Simulation summary

1. ZnCdMgTe3 (P3m1, No. 156), ε_biax = -0.5% in the (0001) plane: DFT (PBE) V/N 33.2 Å³ per atom
2. SnCdTe2 (R-3m), at 3 GPa: PET-OMAD-S (machine-learned potential) V/N 27.2 Å³ per atom
3. InPd2Ge (Pmn2_1, No. 31): DFT-LDA density of states within about 0.2 eV of the Fermi energy 0.320 states/eV per atom
4. Mg2Pb2Li2O5 (P-3m1, No. 164): MACE-MPA-0 (machine-learned potential) wavenumber of the lowest-lying optical phonon at the Brillouin zone centre (negative if imaginary) 26.01 cm^-1
5. CuSe (F-43m, No. 216): r2SCAN meta-GGA V/N 20.2 Å³ per atom; vs expt.: CuSe (P63/mmc): volume 19.31 Å³/atom (diffraction)
6. ZrTi2SrO6 (P4/mmm, No. 123): DFT (PBEsol) B0 197 GPa
7. InGa3AlP5 (Imm2): SevenNet-0 (machine-learned potential) enthalpy of formation -0.42 eV per atom
8. PbSiGe2 (P-4m2, No. 115), ε_biax = +1% in the (001) plane: r2SCAN meta-GGA V/N 26.3 Å³ per atom
9. CrTi4N5 (R-3m, No. 166), at a pressure of 12 GPa: DFT (PBE) lattice parameter a 2.965 angstrom, cell length c 35.65 angstrom, density ρ 5.753 g cm⁻³, mean nearest-neighbour (NN) spacing 2.077 angstrom, minimum first-shell coordination distance d_min of Ti 2.087 angstrom, distance from Ti to its farthest first-shell neighbor 2.103 angstrom
10. wurtzite SiC, ε_biax = -2% in the (0001) plane: DFT (PBE) V/N 10.1 Å³ per atom; vs expt.: unstrained SiC (P63mc): volume 10.34 Å³/atom (diffraction)
11. RuGdGeSi (Immm, No. 71): PBE+U enthalpy of formation -0.66 eV per atom
12. Cd2MgO3 (P3m1, No. 156): revTPSS (remark: doubtful: the gap is so narrow that the bands may be inverted) directionally averaged hole effective mass (harmonic mean) 0.237 m₀
13. Sc2Lu2Si3 (P-6m2, No. 187), at a pressure of 4 GPa: PW91 computed band-gap energy 0.00 eV
14. YNi2F8 (I-42m): PBE+U largest local spin magnetic moment μ_spin 1.990 μB
15. Al2Ga6NP7 (Pm, No. 6), ε_biax = +0.8% in the (100) plane: DFT (PBE) lattice parameter a 9.300 angstrom, cell length b 3.848 angstrom, cell length c 9.404 angstrom, density ρ 3.696 g cm⁻³, mean nearest-neighbour (NN) spacing 2.285 angstrom, minimum first-shell coordination distance d_min of P 2.349 angstrom
16. Ge3Si (P6_3mc, No. 186), +1.5% shear deformation between [0001] and [1-100]: GFN1-xTB (tight binding) (remark: without LO-TO splitting) highest optical phonon frequency at Γ 324 cm^-1